{"compound": "DyRh3B", "space_group": "No. 221", "system": "(100) slab, slab: large", "method": "DFT-r2SCAN", "adsorption energy of H2O calculated with the r²SCAN functional [eV]": -0.71, "adsorption energy of NH3 calculated with the r²SCAN functional [eV]": -0.93, "H2O adsorption energy minus NH3 adsorption energy with the r2SCAN meta-GGA functional [eV]": 0.22}
{"compound": "PdAsSe", "space_group": "No. 198", "method": "DFT-HSE06", "calculated Eg [eV]": 0.00}
{"compound": "In2TeS4", "space_group": "No. 87", "method": "r2SCAN+rVV10", "net magnetization [μ_B/atom]": 0.00}
{"compound": "CaRhIn", "space_group": "No. 62", "method": "DFT-r2SCAN", "volume per atom [Å^3/atom]": 21.8}
{"compound": "Mg", "space_group": "Fm-3m", "method": "r2SCAN+rVV10", "bulk modulus B0 [GPa]": 39, "expt.": "Mg (hcp, P63/mmc): bulk modulus 36 GPa"}
{"compound": "CaGaAlSe4", "space_group": "No. 40", "system": "(110) slab", "method": "r2SCAN+rVV10", "surface formation energy [J m⁻²]": 0.32}
{"compound": "Ba2YO4", "space_group": "No. 139", "method": "DFT-r2SCAN", "max. atomic moment [μB]": 0.34, "Js [T]": 0.09, "magnitude of the spin polarization at the Fermi level [%]": 30, "ferromagnetic stabilization energy relative to the lowest competing magnetic order [meV per magnetic atom]": 6}
{"compound": "D022 VPd3", "method": "DFT-r2SCAN", "volume per atom [Å^3/atom]": 14.6, "expt.": "volume 14.34 Å³/atom (diffraction)"}
{"compound": "ordered Mg0.25Zn0.75S", "space_group": "No. 215", "method": "G₀W₀@r2SCAN", "one-shot GW band gap [eV]": 4.07, "expt.": "Mg0.25Zn0.75S (alloy, P63mc): band gap 3.95 eV (film, 300 K, optical transmission)"}
{"compound": "CaNi2F6", "space_group": "Pbcn", "method": "DFT-r2SCAN", "volume per atom [Å^3/atom]": 11.9}
{"compound": "Sc4NiAl", "space_group": "No. 216", "method": "DFT-r2SCAN", "net magnetization [μ_B/atom]": 0.12}
{"compound": "ordered CuGaSe0.5S1.5", "space_group": "No. 5", "method": "r2SCAN, without spin-orbit coupling, over all directions", "electron effective mass m* [mₑ]": 0.17}
{"compound": "NbNiSi", "space_group": "No. 62", "system": "(112) slab, spin polarisation off", "method": "r2SCAN+rVV10", "work function [eV]": 4.66}
{"compound": "CaMgSi", "space_group": "Pnma", "system": "(102) surface", "method": "r2SCAN+rVV10", "surface formation energy [J m⁻²]": 1.08}
{"compound": "Ag2C6H3O4SBr·H2O", "space_group": "No. 14", "method": "r2SCAN+rVV10", "net magnetization [μ_B/atom]": 0.00}
{"compound": "SrSc2O4", "space_group": "Cmcm", "method": "DFT-r2SCAN", "degree of elongation of the equilibrium particle shape": 1.33, "flatness of the Wulff polyhedron": 1.09, "fraction of the Wulff shape covered by the predominant {hkl} family [%]": 56, "average surface energy γ_avg of the Wulff particle [J m⁻²]": 1.08, "formation energy of a 5 nm nanoparticle [eV atom⁻¹]": -3.499, "sphericity of the equilibrium crystal shape": 0.869}
{"compound": "PrZnGeO", "space_group": "P4/nmm", "method": "DFT-r2SCAN", "remark": "4f moments left out", "net magnetization [μ_B/atom]": 0.00}
{"compound": "EuGe2-type CaSi2", "method": "r2SCAN+rVV10", "volume per atom [Å^3/atom]": 21.2, "expt.": "volume 22.25 Å³/atom (diffraction)"}
{"compound": "Mg3TiNi2", "space_group": "No. 227", "method": "DFT-r2SCAN", "volume per atom [Å^3/atom]": 16.0}
{"compound": "CuAu-ordered GaAlAs2", "space_group": "P-4m2", "method": "DD-r2SCANH with spin-orbit coupling", "Eg^dir − Eg (DD-r2SCANH) [eV]": 0.11}
{"compound": "LiMnVO4", "space_group": "Cmcm", "method": "r2SCAN+U", "G-modulus [GPa]": 48, "tensile modulus [GPa]": 125}
{"compound": "Ga15WSe40", "space_group": "No. 1", "method": "r2SCAN+rVV10", "calculated Eg [eV]": 0.71}
{"compound": "In2(CN2)3", "space_group": "R-3c", "method": "DFT-HSE06", "calculated Eg (direct) [eV]": 3.39}
{"compound": "La16TcO16Se3S8", "space_group": "No. 8", "method": "DFT-r2SCAN", "density [g/cm3]": 5.53, "energy relative to competing phases [meV per atom]": 144, "cohesive energy of the solid [eV atom⁻¹]": 6.36}